Simulation summary

yttrium palladium aluminum silicide Y₃PdAl₃Si₂ [P6̄2m] by r2SCAN, with independent particles => k_film(365 nm) 2.83, refractive index n of the film at 365 nm 2.62
natroxalate (disodium oxalate) by DFT-HSE06 => calculated min. direct gap 5.18 eV
barium tin oxide BaSn₃O₄ [P6̄2c], carriers: holes by PBEsol, with HSE06's band energies => hole mobility along the highest-mobility axis (full matrix elements) 21 cm²/Vs, basal-plane hole mobility (tetragonal, trigonal or hexagonal crystal) 21 cm²/Vs, hole mobility μ_h along the tetragonal, trigonal or hexagonal c axis 20 cm²/Vs, p-type weighted mobility μ_p(m_d*/m_0)^(3/2) 47 cm²/Vs, hole momentum relaxation time 13 fs, thermopower magnitude at a hole density of 10¹⁸ cm⁻³ from the same model 520 uV/K
sodium neodymium bromide Na₃NdBr₆ [R3̄] by DFT-HSE06 (remark: 4f levels left out) => calculated bandgap energy 5.40 eV
InAgGeS₄ [I4̄] by DFT-HSE06 => HSE06 integrated intensity of the strongest infrared band 588 km/mol per formula unit, ΣI_IR/V (all modes, HSE06) 11.48 km/mol per Å³, strongest IR line intensity normalized to the sum of all IR intensities, calculated with HSE06 31 %, ω_max(Γ) in HSE06 without LO-TO splitting 388 cm^-1
Mg2CdZnSe4 [I-42m] by r2SCAN+rVV10 => crystal density 4.40 g/cm3, decomposition energy ΔE_d (compound minus competing phases) 17 meV/atom, cohesive energy per atom 3.28 eV/atom
lutetium platinum fluoride LuPtF₇ [P2₁/c] by G0W0 with the Bethe-Salpeter equation (from r2SCAN) => calculated G0W0+BSE optical gap 2.89 eV, lowest zero-momentum exciton energy E_X (G0W0/BSE) 2.89 eV, calculated exciton binding energy E_b accounted for in the optical band gap 3.41 eV
Sr3Ga4 [Immm] by DFT-r2SCAN => shear modulus μ 24 GPa, Young modulus 59 GPa
Zn₂AgBO₄ [I4̄2m] by TASK => calculated bandgap energy 1.68 eV
Y₂Ga₃ intermetallic [Cmcm] by G₀W₀@r2SCAN => τ_e at 2 eV (G₀W₀) 6.2 fs, single-shot GW inelastic MFP of excited electrons at 2 eV 2.7 nm, single-shot GW inelastic MFP of excited electrons at 5 eV 0.66 nm, hot-hole lifetime at 2 eV (G0W0) 3.2 fs, inelastic mean free path (IMFP) of 2 eV holes from G₀W₀ 1.4 nm
titanium tantalum silicide TiTaSi [Fddd] by DFT-r2SCAN => median-to-maximum ratio of the plasma frequencies along the three principal axes 0.84, flat-surface solar absorptance 45 %, luminous transmittance in daylight (200 nm film) 0.00 %, plasmonic quality factor −ε_1/ε_2 at 555 nm 0.00, reflectance at 555 nm 52 %, difference in %R between polarizations (λ = 555 nm) 5 points
Sc(TeO3)F [Pnna] by DFT-r2SCAN => average volume per atom 14.8 Å³ per atom; vs experiment: volume 14.60 Å³/atom (293 K, diffraction)